MGGAC gives the gadolinium vanadium oxide GdVO4 in P4/nbm (uniaxial strain ∥ [110]: -3%) a calculated band gap of 2.6 eV.
DFT-HSE06 gives ordered Ba2MgSb1.5As0.5 in Cm a calculated band gap of 1.2 eV.
DFT-HSE06 predicts that NaAcSbH in P-6m2 has a calculated band gap of 1.2 eV.
HSE12s+SOC predicts that V3Mo5 intermetallic in P4/mmm has a calculated band gap of 0.0 eV.
HSEsol predicts that rock-salt BaO in Fm-3m has a calculated band gap of 3.2 eV. Experimentally, it has a band gap of 4.0 eV (rocksalt).
mBJ predicts that Ga2SeTe2 in Imm2 (at 8 GPa) has a calculated band gap of 1.2 eV. Experimentally, Ga2SeTe2 (defect zincblende, vacancies without long-range order, F-43m) at ambient pressure has a band gap of 1.27 eV (optical transmission and reflectance).
DFT-HSE06 predicts that Cr2Mn3Al intermetallic in P4/mmm (at 10 GPa) has a calculated band gap of 0.0 eV.
DFT-HSE06 gives MgZr2Rh in P4mm (+1% uniaxial strain along [110]) a calculated band gap of 0.0 eV.
HISS gives Mg5Cu3 intermetallic in Cmmm a calculated band gap of 0.0 eV.
HSE06+D3(BJ) gives the hafnium zirconium titanium sulfide HfZrTiS6 in P3m1 (uniaxial strain ∥ [11-20]: +0.75%) (remark: doubtful) a calculated band gap of 0.9 eV.
MS-PBEl predicts that SrZn2GeSi in I4mm has a calculated band gap of 0.0 eV.
r²SCAN0 gives the magnesium silver gallium selenide MgAgGaSe3 in Cm a calculated band gap of 2.2 eV.
r²SCAN+rVV10 predicts that NbVMoO8 in Cm has a calculated band gap of 1.4 eV.
DFT-r2SCAN predicts that BeZn3Te4 in P-43m (+1.5% biaxial strain in the (111) plane) has a calculated band gap of 2.0 eV.
TASK predicts that ordered Ge0.75Si0.25O2 in Pmmm has a calculated band gap of 4.1 eV.
HSE12 predicts that ZnZrTa in Cmme (on the lattice of MgZrTa) has a calculated band gap of 0.0 eV.
DFT-HSE06 predicts that ordered Zn1.5Cd0.5InPN4 in P1 has a calculated band gap of 2.4 eV.
DFT-HSE06 gives Cs2CaCl2I2 in I4/mmm (uniaxial strain ∥ [100]: +3%) a calculated band gap of 5.3 eV.
DFT-HSE06 gives the calcium lead sulfide CaPb4S5 in Immm a calculated band gap of 1.3 eV.
TPSS gives MoP in I41md a calculated band gap of 0.0 eV. In the lab, MoP (P-6m2) shows a band gap of 0 eV (a metal, no gap).
DFT-HSE06 predicts that HfFeNiSi2 in I-4m2 has a calculated band gap of 0.0 eV.
DFT-HSE06 predicts that TaCu in Cmcm has a calculated band gap of 0.0 eV.
DFT-r2SCAN predicts that Mg3Te2S in Cc (-0.75% biaxial strain parallel to (001)) has a calculated band gap of 3.0 eV.
DFT-r2SCAN gives ordered In0.5Al0.25Ga0.25Se in C2 a calculated band gap of 0.6 eV.
HSE12 gives GeGa2O4 in Ama2 (-2% biaxial strain parallel to (010)) a calculated band gap of 5.1 eV.
HSE12+SOC predicts that BaIrNiAg intermetallic in R3m has a calculated band gap of 0.0 eV.
DFT-PBEsol predicts that TaBiO5 in C2/c has a calculated band gap of 1.2 eV.
HSE12+SOC gives Cs2ZrCl6 in P-3m1 (+0.5% uniaxial strain along [1-100]) a calculated band gap of 5.5 eV. Experiment gives Cs2ZrCl6 (Fm-3m) an optical gap of 4.77 eV (nanostructure, UV-visible absorption onset).
DFT (LDA) predicts that Mo in Im-3m (uniaxial strain ∥ [001]: -3%) has a calculated band gap of 0.0 eV. Measurements on unstrained Mo (Im-3m) find a band gap of 0 eV (a metal, no gap).
HISS predicts that hexagonal FeGe in P6/mmm (-1.5% biaxial strain parallel to (10-10)) has a calculated band gap of 0.0 eV. Experimentally, unstrained FeGe (hexagonal kagome (CoSn type), P6/mmm) has a band gap of 0 eV (metallic, no gap).
DFT-PBEsol predicts that ordered GeAl0.5Ga1.5O4 in P1 has a calculated band gap of 3.4 eV.
RS-DDH+SOC predicts that Na4GaI5 in I4/m has a calculated band gap of 4.1 eV.